DFT results

Cd substituting for In in CuIn (P63/mmc) (1 in 12) was studied in DFT (PBEsol) (remark: doubtful), where its average DOS within approximately ±0.4 eV of the Fermi level equals 0.362 states/eV per atom.

A Sb-for-Ga substitution (SbGa) in alpha-CuGaO<sub>2</sub> (14.3% Sb) was studied in RS-DDH, where its theoretical maximum bandgap in the neighbourhood of the Fermi energy equals 2.571 eV and its theoretical energy gap between occupied and unoccupied states equals 2.571 eV. Experiment gives undoped CuGaO2 (R-3m) a band gap of 2.55 eV (powder, optical absorption).